DFT results

Calculations on PtCoFe in No. 107 with DFT (PBEsol) yield a total magnetic moment per atom of 1.57 μB per atom.

With DFT (PBE), we obtain for Ge3Si in R3m (-3% biaxial strain in the (10-10) plane, other dimensions held) a mean nearest-neighbor separation of 2.392 angstrom, a smallest first-neighbour distance of germanium of 2.374 angstrom and a longest Ge–neighbour distance in the first coordination sphere of 2.442 angstrom.

With GFN1-xTB (tight binding), we obtain for BN in P-6m2 an average volume per atom of 9.3 Å³ per atom. When BN (F-43m) is measured, the volume is 5.91 Å³/atom (diffraction).

Calculations on WMg in No. 65 (-0.75% biaxial strain in the (001) plane) with PET-OMAD-S (machine-learned potential) (remark: without LO-TO splitting) yield a maximum zone-center phonon frequency (no LO-TO splitting) of 290 cm⁻¹.